Simulation summary

Crystal & Space group & System & Theory & Remark & Result & lab value \\
\hline
intermetallic VFe (110) & #221 & slab thickness = 8.0 Å & r2SCAN meta-GGA & doubtful & density of states within about 0.2 eV of the Fermi level 0.915 states/eV per atom; spin polarisation near the Fermi level -11.26 %; largest spin moment on one atom 2.038 μB & - \\
Ag₅PS₄Cl₂ & #38 & point defect Ge_P, 1/4 substitution & vdW-DF-C09 & - & calculated widest gap near the Fermi level 1.448 eV; calculated gap between filled and empty levels 0.000 eV & undoped Ag5PS4Cl2 (Amm2): optical gap = 2.71 eV (at room temperature, by diffuse reflectance) \\
GaAlO3 & R-3 & (11-20) surface, 4.9 Å film & DFT (PBE) & - & mean distance to the nearest neighbour 1.846 Å; distance between the film's outermost nuclei 4.257 Å; shortest distance between two atoms 1.765 Å & - \\
tungsten molybdenum carbide (WMoC₂) & #25 & neutral point defect v_C (next to 4 Mo and 2 W), relative to the pure elements, supercell of 32 atoms & PET-MAD-S 1.6 (machine-learned potential) & - & formation energy 1.95 eV & - \\
GeSi₂N₄ & #6 & point defect S_N (site 5 of 8), 1/16 substitution & DFT (PBE) & - & net spin moment of the cell 1 μB; largest spin moment on one atom 0.207 μB & - \\
Zn2BiSbN4 & I-4m2 & - & DFT (PBEsol) & - & formation energy 0.51 eV/atom & - \\
intermetallic CoPd (101̄0) & #194 & slab thickness = 6.9 Å & DFT (PBEsol) & - & work function 5.10 eV & - \\
CuSn4 & - & (110) film, about 8 Å thick & DFT (PBEsol) & - & work function 4.11 eV & - \\
barium zirconium titanium oxide (Ba₃ZrTi₂O₉) & #38 & neutral point defect Zr_Ti, simulation box of 30 atoms & r2SCAN meta-GGA & doubtful: the result may have an error that comes from the set-up or the analysis & mean outward shift of the defect site's first shell of neighbours 0.115 Å & - \\
Ba2Sr2Hf3ZrO12 & P4mm & - & DFT (PBEsol) & doubtful: the cell and its end members may not have kept one structure & energy of mixing from BaSrHf2O6 and BaSrZr2O6 in the P4/mmm structure 0.188 meV/atom & - \\
CsCNS (100) & #62 & slab thickness = 4.0 Å & SevenNet-0 (machine-learned potential) & - & surface energy 0.09 J/m2 & - \\
δ-MoN & P63mc & neutral Mo vacancy (site 2 of 2), 32-atom cell, N-rich & LAK & doubtful: it includes the strain energy of another functional's geometry & formation energy -0.46 eV & - \\
intermetallic AgCoNiAl₃ (112̄0) & #156 & slab thickness = 4.2 Å & DFT (PBE) & - & work function 4.58 eV & - \\
InGaAlBSb₄ & #8 & - & DFT (PBE) & - & density of states within about 0.4 eV of the Fermi level 0.117 states/eV per atom & - \\
vaesite (nickel disulphide) & - & (110) facet, slab thickness = 5.9 Å & r2SCAN meta-GGA & doubtful: it includes the strain energy of another functional's geometry & surface energy 0.62 J/m2 & - \\
Ga₃AlN₃P (010) & #8 & slab thickness = 6.7 Å & r2SCAN+rVV10 & - & electron affinity 3.56 eV & - \\